carbon (C), nanosheet, +2% uniaxial strain in its plane, at right angles to a shortest lattice vector, other dimensions held
functional: PET-MAD-S 1.6 (machine-learned potential)
minimum optical phonon frequency ω_min at the Γ point (imaginary modes negative): 812.9 cm-1

gallium aluminum selenide (GaAlSe₃) [C2/m], at 2 GPa
functional: vdW-DF-cx
calculated minimum vertical band gap: 0.298 eV

Mo2S2SeTe [P3m1]
functional: HSE03
calculated minimum vertical band gap: 1.451 eV

anti-Ruddlesden-Popper Sr4P2O [I4/mmm], +4.5% biaxial strain in the (001) plane
functional: PBE+D3
average volume per atom: 28.4 Å³ per atom

SnSiO₄ [F4̄3m]
functional: PBE
me*: 0.46 m_e

Ga₅PAs₂Sb₂ [R3m]
functional: PET-OMAD-S (machine-learned potential)
bulk modulus B0: 58 GPa

barium zirconium tin oxide (Ba₂ZrSnO₆) [P4/mmm], -2.4% biaxial strain in the (110) plane
functional: PBEsol
remark: without LO-TO splitting
highest optical phonon frequency at Γ: 795 cm-1

tantalum niobium carbide (TaNbC₂) [P3̄m1]
functional: PBEsol
second-order elastic constant C13: 186.6 GPa
second-order elastic constant C33: 662.9 GPa
second-order elastic constant C44: 141.4 GPa
Poisson's ratio (Hill): 0.262
longitudinal wave velocity of the polycrystalline aggregate: 7.047 km s⁻¹
speed of sound (shear waves, polycrystal): 4.004 km s⁻¹

iridium hafnium niobium oxide (IrHf₂NbO₈) [Cmm2], -1.2% uniaxial strain along [100]
functional: LDA
lattice parameter a: 6.600 Å
unit cell dimension b: 6.708 Å
c: 6.229 Å
D_calc: 9.274 g/cm³
avg. NN distance rNN: 1.992 Å
d_min(Hf–first shell): 2.026 Å

Ru-Cu-Al compound RuCu₂Al₆ [Cmmm]
functional: PBEsol
enthalpy of formation: -0.21 eV per atom

InAlAsSb [Pm], +2.25% uniaxial strain along [100]
functional: PBEsol
average volume per atom: 28.9 Å³ per atom

BaAlSiH [P3m1], -1% biaxial strain in the (0001) plane
functional: PBE
lattice parameter a: 4.285 Å
c: 5.251 Å
D_calc: 3.845 g/cm³
avg. NN distance rNN: 2.141 Å
d_min(Si–first shell): 2.510 Å
maximum first-shell Si–neighbour separation r_max: 2.510 Å
experiment: unstrained BaAlSiH (P3m1): a = 4.309 Å (powder)